We ran r2SCAN+D3(BJ) on NbPtSe$_{4}$ in P2/m, monoclinic (8 GPa) and found that its mean atomic volume is 19.6 Å^3/atom.
When In$_{2}$GaNAs$_{2}$ in Cm, monoclinic is calculated with PET-OMat-S (machine-learned potential), the mean atomic volume is 22.4 Å^3/atom.
When hcp Al is calculated with r²SCAN, the mean atomic volume is 16.0 Å^3/atom. Experimentally, Al (Fm-3m) has a volume of 16.41 Å³/atom (diffraction).
When FeCo$_{2}$Ni$_{4}$ in R$\bar{3}$m, rhombohedral is calculated with PBEsol, the mean atomic volume is 10.5 Å^3/atom.
When Ni3B in Pnma (at 12 GPa) is calculated with PET-OMat-S (machine-learned potential), the mean atomic volume is 9.0 Å^3/atom. In the lab, Ni3B (Pnma) at ambient pressure shows a volume of 9.48 Å³/atom (293 K, diffraction).
When AgCuAl$_{2}$ in R3m, rhombohedral (+1% isotropic strain within the (11$\bar{2}$0) plane) is calculated with PET-MAD-S 1.6 (machine-learned potential), the mean atomic volume is 15.3 Å^3/atom.
When CdSnO$_{3}$ in R32, rhombohedral is calculated with PBE, the mean atomic volume is 13.5 Å^3/atom.
When NiO in Fm-3m (-1.6% biaxial strain in the (110) plane) is calculated with PBE (remark: not the ground state), the mean atomic volume is 9.2 Å^3/atom. Measurements on unstrained NiO (Fm-3m) find a volume of 9.08 Å³/atom (diffraction).
We ran PET-OMat-S (machine-learned potential) on ordered Nb$_{0.25}$Ta$_{0.75}$O$_{2}$ in Immm, orthorhombic and found that its mean atomic volume is 12.1 Å^3/atom.
When ordered Si$_{0.5}$Ge$_{0.25}$Sn$_{0.25}$ in P$\bar{6}$m2, hexagonal (+2.4% isotropic strain within the (0001) plane) is calculated with PBEsol, the mean atomic volume is 24.8 Å^3/atom.
We ran LDA on RbTl2Bi in Fm-3m (+0.8% biaxial strain in the (001) plane) and found that its mean atomic volume is 31.9 Å^3/atom.
When Li$_{2}$TaNbO$_{6}$ in Fm$\bar{3}$m, cubic (5 GPa) is calculated with PBEsol, the mean atomic volume is 11.8 Å^3/atom.